First-principles data

Within DD-r²SCANH with spin-orbit coupling, tetragonal Zn2PI (No. 122) is found to have a calculated band gap of 3.16 eV.
Within HSE06, orthorhombic RbCdSbTe3 (No. 36) is found to have a calculated band gap of 0.93 eV.
Within HSE06, Rb2CuGaP2 (Pmmn) is found to have a calculated band gap of 0.56 eV.
rhombohedral Li2GeWO6 (No. 146) was studied in HSE06, where its calculated band gap equals 4.35 eV.
orthorhombic LaWN3 (No. 33) was studied in HSE06, where its calculated band gap equals 1.44 eV. As measured, LaWN3 (R3c) has a band gap of 1.2 eV (powder).
Within r2SCAN, hexagonal BaPt2 (No. 191) is found to have a calculated band gap of 0.00 eV.
rhombohedral K2LiAlH3F3 (No. 166) was studied in HSE06, where its calculated band gap equals 4.56 eV.
Within r2SCAN, orthorhombic RbTaB2O6 (No. 31) is found to have a calculated band gap of 4.13 eV.
tetragonal YbBeF4 (No. 88) was studied in r2SCAN, where its calculated band gap equals 0.72 eV.
CsSnI2Cl (Pmc21) was studied in G0W0 with spin-orbit coupling, where its calculated band gap equals 1.77 eV.
Within HSE06, trigonal RbBe2F5 (No. 150) is found to have a calculated band gap of 9.37 eV.
orthorhombic BPS4 (No. 23) was studied in HSE06, where its calculated band gap equals 2.95 eV. Measurements on BPS4 (alloy, Ibam) find a band gap of 3.3 eV (UV-vis-NIR spectroscopy).
tetragonal CsHgF (No. 129) was studied in HSE06, where its calculated band gap equals 2.44 eV.
Within HSE06, huntite-type YGa3(BO3)4 (R32) is found to have a calculated band gap of 6.72 eV.
Within r2SCAN, Ce2N2Se (P-3m1) is found to have a calculated band gap of 1.10 eV.
tetragonal NaMgBN2 (No. 119) was studied in HSE06, where its calculated band gap equals 3.27 eV.